[LDA] ordered Sc0.5Ga0.5N (P4/mmm), ε_[100] = -2.4%, uniaxial: mean atomic volume = 10.1 Å3/atom
[PBE] Zr9Ni2P4 (P4/mbm): mean atomic volume = 17.9 Å3/atom; vs experimental value: volume 17.74 Å³/atom (296 K, diffraction)
[PBEsol] LiPtIn2 (Fm-3m): mean atomic volume = 17.2 Å3/atom
[rev-vdW-DF2] Sn3S2Se (C2/m): mean atomic volume = 25.1 Å3/atom
[r2SCAN] CdZn2OTe2 (Cm): mean atomic volume = 23.3 Å3/atom
[PBE] La4HfTi3O14 (R-3m): mean atomic volume = 13.4 Å3/atom
[r2SCAN] Au2Cu2InBi (I4mm): mean atomic volume = 19.0 Å3/atom
[PBE] WNb2 (P-3m1): mean atomic volume = 17.3 Å3/atom
[PBE+D3(BJ)] ordered WS1.25Se0.75 (P3m1), (0001) plane strained biaxially by -3%: mean atomic volume = 17.4 Å3/atom
[LDA] ZnGeAs2 (R3m): mean atomic volume = 21.9 Å3/atom; vs experimental value: ZnGeAs2 (I-42d): volume 22.40 Å³/atom (diffraction)
[PET-OMat-S (machine-learned potential)] TiTa (P3m1), P = 6 GPa: mean atomic volume = 17.3 Å3/atom
[PBE+D3(BJ)] GaAlSb2 (P3m1): mean atomic volume = 29.3 Å3/atom
[SevenNet-l3i5 (machine-learned potential)] ThB12 (Fm-3m), P = 10 GPa: mean atomic volume = 8.1 Å3/atom
[MACE-MPA-0 (machine-learned potential)] W4MoN5 (P-6m2), -0.5% uniaxial strain along [0001]: mean atomic volume = 9.8 Å3/atom
[rVV10] Fe2PdMn (P3m1), (0001) plane strained biaxially by +1% (remark: not the ground state; doubtful): mean atomic volume = 12.8 Å3/atom
[MEAM (force field)] MnFe2Co2 (Fmmm): mean atomic volume = 11.6 Å3/atom